First-principles data

fcc elemental tin, [111] axis strained uniaxially by -2.4%; PET-MAD-S 1.6 (machine-learned potential); mean atomic volume: 27 A^3/atom; vs experiment: unstrained Sn (I41/amd): volume = 27.06 Å³/atom (298 K, diffraction)
MoReSe4, nanosheet; DFT (PBE); WF: 4.3 eV
rutile hafnium dioxide, +3.6% (001) biaxial strain; GW (G₀W₀@PBE); theoretical lowest direct bandgap: 5.346 eV; vs experiment: unstrained HfO2 (phase not stated): smallest direct gap = 5.9 eV
rutile titanium(IV) oxide [P42/mnm]; Buckingham (force field); frequency of the lowest Γ-point optical mode (negative values denote imaginary frequencies): 144.3 cm^-1
V3Mn3Pb2 [Pm], fixed V3Mn3Sn2 cell; DFT (PBEsol); magnetic moment per atom: 0.4 μB per atom
elemental antimony [P4/mmm]; PET-MAD-S 1.6 (machine-learned potential); mean atomic volume: 29 A^3/atom; vs experiment: Sb (R-3m): volume = 29.96 Å³/atom (4 K, diffraction)
ordered In0.75Ga0.25Se0.625S0.375 [P3m1], [1-100] axis strained uniaxially by +1.5%; PBE+D3(BJ); hole conductivity effective mass (directional harmonic mean): 0.147 m_e; strain energy per atom: 1.114 meV per atom; axial stress under uniaxial loading (tensile positive): 0.932 GPa
L12 TiPd3 [Pm-3m], fixed TiZn3 cell; DFT (PBE); average distance from each atom to its closest neighbor: 2.774 angstrom; mean distance d_avg of the 12 nearest atoms from the Pd site: 2.774 angstrom
AuPd4In3 [P-6m2]; DFT (PBE) (remark: doubtful); D(E) averaged from about 0.2 eV below to about 0.2 eV above EF: 0.614 states/eV per atom
Cs2FI [R-3m]; DFT (PBE); electron effective mass m*: 0.40 m_e
NiCuAl3 [P3m1], applied [1-100]–[0001] shear of +1.2%; DFT (PBEsol); average distance from each atom to its closest neighbor: 2.427 angstrom; d_min(Cu–first shell): 2.444 angstrom; first-shell Cu bond distance (max.): 2.761 angstrom
YAlSi2O7 [C2/m]; DFT (PBE) (remark: doubtful); hole conductivity effective mass (directional harmonic mean): 2.463 m_e